First-principles data

DFT-PBEsol run on NiSi, (001) surface slab, about 11 Å thick, with Pd for the outermost Ni finished: average nearest-neighbor distance = 2.276 Å, vertical height h between the lowest and highest atoms = 10.04 Å, shortest interatomic distance between a substituted site and the remainder of the film = 2.404 Å
HSE06@PBE run on chalcopyrite AgAlS2 [I-42d], neutral S vacancy, 32-atom cell finished: calculated largest spacing between adjacent energy levels near the Fermi level = 2.635 eV, calculated ε(lowest unoccupied) − ε(highest occupied) = 2.635 eV; vs expt.: undoped AgAlS2 (chalcopyrite, I-42d): band gap = 3.13 eV
r²SCAN+rVV10 run on Zr2CS MAX phase finished: DOS near E_F (about ±0.4 eV) = 0.211 states/eV per atom
B3LYP run on trigonal In2GaP3 [P3m1] finished: calculated largest spacing between adjacent energy levels near the Fermi level = 1.695 eV, calculated ε(lowest unoccupied) − ε(highest occupied) = 1.695 eV
DFT-PBE run on rutile (TiO2), (100)-oriented surface, 9.3 Å film finished: valence band maximum below the vacuum level = 7.68 eV; vs expt.: TiO2 (P42/mnm): ionisation energy = 8.2 eV ((110) face)
DFT-PBE run on tetragonal PbTiO3 [P4mm], Ag substituting for Pb, 16.7% Ag finished: a-axis lattice constant = 3.807 Å, length of lattice vector c = 4.790 Å, average distance from the impurity site to the 4 nearest atoms = 2.594 Å, volumetric strain based on volume per atom = -1.216 %
DFT-PBE run on Na2LaLuS4 [C2/m] finished: a-axis lattice constant = 13.56 Å, unit cell dimension b = 4.062 Å, length of lattice vector c = 7.071 Å, volumetric mass density = 4.226 g/cm3, average nearest-neighbor distance = 2.785 Å, conventional unit cell angle β = 99.84 °
r²SCAN+rVV10 run on cubic Co3Ir [Pm-3m] finished: DOS near E_F (about ±0.4 eV) = 0.923 states/eV per atom, spin polarization ratio near the Fermi energy = -48.73 %, largest single-site spin moment (m_max) = 1.991 μ_B
DFT-PBEsol run on orthorhombic WGeSi [Amm2], In_Ge center (next to 5 Ge and 5 W), 1 in 8 finished: DOS near E_F (about ±0.4 eV) = 0.240 states/eV per atom
SevenNet-0 (machine-learned potential) run on tetragonal In2AlP3 [I-4m2] finished: E_f = -0.35 eV per atom
SevenNet-0+D3(BJ) (machine-learned potential) run on In3GaTeSe3 [Cm] finished: V/N = 29.7 Å³ per atom
PBE+D3 run on monoclinic BiSb3Te6 [Cm], Bi_Sb^0 center (site 3 of 3), 30-atom cell finished: DOS near E_F (about ±0.4 eV) = 0.182 states/eV per atom